First-principles data

* platinum palladium silicide PtPdSi2 (Pmc21), (0 1 0) surface, slab thickness = 18.2 Å: DFT (PBE) mean distance to the closest neighbouring atom 2.425 angstrom, film thickness t from the outermost nuclear positions 17.00 angstrom, separation of the closest pair of atoms 2.382 angstrom
* HfGeSi2O8 (I-4m2): DFT (PBEsol) cell volume per atom 10.2 Å³/atom
* Ni3Al4 (C2/m), (110) surface, 7.2 Å film: DFT (PBEsol) mean distance to the closest neighbouring atom 2.359 angstrom, film thickness t from the outermost nuclear positions 5.507 angstrom, separation of the closest pair of atoms 2.340 angstrom
* AlB2N3 (I-4m2), (1 0 0) surface, slab thickness = 4.1 Å: DFT (PBEsol) EA 5.27 eV
* ordered TlCl0.5Br0.5 (R-3m): r2SCAN meta-GGA (remark: doubtful) hole conductivity effective mass (directional harmonic mean) 0.392 mₑ
* CoCuSi4 (R-3m), Pd substituting for Cu, 1 in 4: PET-OMat-S (machine-learned potential) ΔE_sub -1.15 eV
* tantalum titanium carbide Ta2TiC3 (Immm), (0 0 1) surface, slab thickness = 14.0 Å: r2SCAN meta-GGA E_surf 3.82 J/m²
* ZrTiO4 (P2/c), (001) surface, 7.6 Å film: HSE06 hybrid DFT ionization potential 7.12 eV
* Al4GaPSb4 (R3m): DFT (PBEsol) ΔH_f -0.15 eV atom⁻¹
* hafnium germanide Hf3Ge2 (P4/mbm), (1 0 0) surface, slab thickness = 10.8 Å: DFT (PBE) mean distance to the closest neighbouring atom 2.721 angstrom, film thickness t from the outermost nuclear positions 9.307 angstrom, separation of the closest pair of atoms 2.636 angstrom
* hafnium zirconium niobium nitride Hf3ZrNb2N6 (P3m1), neutral vacant N site (VN) (site 1 of 6), 36-atom cell, chemical potentials of the pure elements: SevenNet-0 (machine-learned potential) energy of formation 3.35 eV
* hafnium molybdenum oxide HfMoO5 (Cm), (0 1 0) surface, slab thickness = 7.7 Å: DFT (PBEsol) E_surf 0.30 J/m²
* GaS (gallium monosulfide), Se at the S position (SeS) in a sheet, sublattice concentration 1/18: DFT (PBE) ionization potential 6.04 eV
* Zr2CS MAX phase (P63/mmc): r2SCAN meta-GGA calculated E_g 0.00 eV; vs experiment: band gap = 0 eV (211 MAX phase, hexagonal, metallic, no gap)
* WMoGe2Si2 (Amm2), neutral Ge vacancy (next to 2 Ge, 2 Mo, 3 Si and 3 W), 36-atom cell: r2SCAN meta-GGA D(E) averaged from about 0.4 eV below to about 0.4 eV above E_F 0.305 states/eV per atom
* hafnium aluminum nitride Hf4AlN3 (P63/mmc): DFT (PBEsol) D(E) averaged from about 0.4 eV below to about 0.4 eV above E_F 0.221 states/eV per atom
* intermetallic Be5Hf (P6/mmm), neutral Be on the Hf site (BeHf), simulation box of 54 atoms: DFT (PBEsol) D(E) averaged from about 0.4 eV below to about 0.4 eV above E_F 0.253 states/eV per atom
* SnPtS4 (P2/m), sheet, 2 layers: HSE06 hybrid DFT EA 4.61 eV
* Au3In (Pmmn), (100) surface, 9.4 Å film: DFT (PBE) work function φ 4.79 eV
* cadmium lead tin chloride CdPbSn2Cl8, atomically thin sheet: SevenNet-l3i5 (machine-learned potential) ΔH_f -1.08 eV atom⁻¹
* Zr3HfSi4Se2S2 (I4mm): PET-OMAD-S (machine-learned potential) bulk modulus B_0 120 GPa
* Hf3SSe5 (R3), sheet, 2 layers: HSE06@PBE calculated E_g 1.45 eV
* NaK3Te2O6 (P-3): DFT (PBEsol) hole conductivity effective mass (directional harmonic mean) 1.942 mₑ, G_VRH 16.85 GPa, E_Hill 41.97 GPa, elastic tensor component C11 58.16 GPa, elastic tensor component C12 25.34 GPa, elastic tensor component C13 6.30 GPa
* HfZrO4 (P21/c), (010) surface, 4.8 Å film: HSE06@PBE calculated E_g 6.08 eV
* TiBr3, sheet: DFT (PBEsol) lattice constant a 6.253 angstrom, vertical height h between the lowest and highest atoms 2.986 angstrom
* AgHF2 (silver hydrogen difluoride) (R-3m), (11-20) surface, slab thickness = 7.4 Å: DFT (PBEsol) film thickness t from the outermost nuclear positions 5.533 angstrom, separation of the closest pair of atoms 1.142 angstrom
* Cs2GeCS (P-6m2), (11-20) surface, slab thickness = 5.4 Å: DFT (PBEsol) (remark: doubtful: the cells may differ in a second way, such as a distortion that only some of them made, so their differences needn't come from the stated change) work function φ 3.69 eV
* Al3N2As (Imm2), neutral As vacancy, 30-atom cell: DFT (PBE) average outward breathing displacement of the defect's nearest neighbours -0.146 angstrom, maximum displacement of a host atom from its unrelaxed position 0.372 angstrom
* willemite-II trisilicon tetranitride, neutral vacant Si site (VSi), simulation box of 28 atoms: PBEsol+D3 total magnetic moment per cell 4 μB, largest atomic spin magnetic moment 0.616 μB
* PtNiZn2 (Pmmm), (110) surface, 10.7 Å film: r2SCAN meta-GGA work function φ 4.94 eV
* HfGeO4 (hafnium germanate) (Cmmm): PW91 calculated E_g 1.28 eV
* Mn2Co (Fmmm), (001) surface, 12.0 Å film: MACE-MPA-0 (machine-learned potential) E_surf 2.93 J/m²